crystal	space group	measured	theory	remark	result
Ti2VIn	P4/mmm, no. 123	-	r2SCAN	-	largest atomic moment 1.53 μB; magnetisation 0.00 T; size of the spin polarisation at Fermi level 0.00 %; lead of parallel spins over the best other order -21 meV per magnetic atom
Rb2AgVCl6	P-3m1	-	HSE06	the magnetic order is undecided	largest atomic moment 1.75 μB; magnetisation 0.00 T; lead of parallel spins over the best other order 0.0 meV per magnetic atom
YMnSn2	Pbam, no. 55	-	r2SCAN	-	largest atomic moment 3.95 μB; magnetisation 0.47 T; size of the spin polarisation at Fermi level 9 %; lead of parallel spins over the best other order 5.7 meV per magnetic atom
CrCoIr2	Pmmn, no. 59	-	r2SCAN	-	largest atomic moment 2.18 μB; magnetisation 0.15 T; size of the spin polarisation at Fermi level 41 %
V3Co20B6	Fm-3m, no. 225	-	r2SCAN	-	largest atomic moment 1.48 μB; magnetisation 0.90 T; size of the spin polarisation at Fermi level 50 %
RaCaFe4O7	Cc	-	r²SCAN+U	-	largest atomic moment 3.68 μB; magnetisation 0.00 T; lead of parallel spins over the best other order -128 meV per magnetic atom
Mg2VO4	I41/amd, no. 141	-	r²SCAN+U	the magnetic order is undecided	largest atomic moment 0.76 μB; magnetisation 0.16 T; lead of parallel spins over the best other order 0.0 meV per magnetic atom
Y3Co8Sn4	P63mc	saturation moment per atom 0.1693 μB (polycrystal, 2 K, isothermal magnetisation)	r2SCAN	the magnetic order is undecided	largest atomic moment 1.98 μB; magnetisation 0.00 T; size of the spin polarisation at Fermi level 0.00 %